{"formula": "cotunnite-type SnCl2", "sg": "Pnma", "xc": "evGW@r²SCAN", "calculated bandgap [eV]": 4.33, "experiment": "band gap = 3.9 eV"}
{"formula": "GaSiGe2C3N", "sg": "Pm", "xc": "PBEsol", "electron effective mass m* [m_e]": 0.36}
{"formula": "ScHf2VC4", "sg": "P2/m", "case": "-3% biaxial strain in the (010) plane", "xc": "r2SCAN", "maximum first-shell bond length around carbon [Å]": 2.303, "perpendicular strain ε⊥ along the (010) normal [%]": 1.625}
{"formula": "RuPb2", "sg": "P4/mmm", "xc": "PBEsol", "N(E) within ~0.2 eV of EF [states/eV per atom]": 0.623, "avg. Fermi velocity vF [10⁵ m/s]": 3.568, "Hill shear modulus [GPa]": 15.69, "polycrystalline Young's modulus (Hill) [GPa]": 43.85, "single-crystal elastic constant C11 [GPa]": 138.0, "single-crystal elastic constant C12 [GPa]": 61.75}
{"formula": "C4H4GaI3N2", "sg": "P-1", "xc": "HSE06+D3(BJ)", "calculated lowest direct bandgap [eV]": 3.346}
{"formula": "Ga5AlN3As3", "sg": "P3m1", "case": "-2.4% biaxial strain in the (0001) plane", "xc": "PET-MAD-S 1.6 (machine-learned potential)", "average volume per atom [Å³ per atom]": 15.9}
{"formula": "Ag12CuAu", "sg": "Cmmm", "xc": "TASK", "N(E) within ~0.4 eV of EF [states/eV per atom]": 0.235}
{"formula": "Zr2Ta2C3", "sg": "C2/m", "case": "at 3 GPa", "xc": "r2SCAN", "lattice constant a [Å]": 10.92, "lattice constant b [Å]": 3.245, "cell parameter along the c axis [Å]": 5.502, "density [g cm⁻³]": 10.21, "mean nearest-neighbour distance [Å]": 2.195, "min. Zr–1NN distance [Å]": 2.290}
{"formula": "La4Hf2O", "sg": "I4/mmm", "xc": "r2SCAN", "N(E) within ~0.2 eV of EF [states/eV per atom]": 0.963}
{"formula": "C3Se8", "sg": "P-1", "case": "at 1 GPa", "xc": "r²SCAN+D3(BJ)", "average volume per atom [Å³ per atom]": 22.4}
{"formula": "CoPt2Cu2Al", "sg": "Fmm2", "case": "at a pressure of 12 GPa", "xc": "EAM (force field)", "remark": "doubtful: it relaxed to a cell whose proportions differ from the given one's by over 8%", "average volume per atom [Å³ per atom]": 12.5}
{"formula": "scheelite-type LuVO4", "sg": "I41/a", "case": "+1.6% uniaxial strain along [100]", "xc": "PBEsol", "average volume per atom [Å³ per atom]": 11.3, "experiment": "unstrained LuVO4 (I41/amd): volume = 12.80 Å³/atom (298 K, diffraction)"}
{"formula": "CaAg", "sg": "Pm-3m", "xc": "PBEsol", "calculated bandgap [eV]": 0.00}
{"formula": "CoAgCu2", "sg": "Pmm2", "xc": "r2SCAN", "total magnetic moment per atom [Bohr magnetons per atom]": 0.48}
{"formula": "Mg4NiPdGe2", "sg": "P-6m2", "xc": "PBEsol", "formation energy [eV per atom]": -0.36}
{"formula": "TiWN", "sg": "P4/nmm", "xc": "HSE03", "N(E) within ~0.2 eV of EF [states/eV per atom]": 0.526, "Hill shear modulus [GPa]": 141.5, "polycrystalline Young's modulus (Hill) [GPa]": 364.0, "single-crystal elastic constant C11 [GPa]": 465.2, "single-crystal elastic constant C12 [GPa]": 109.1, "single-crystal elastic constant C13 [GPa]": 227.2}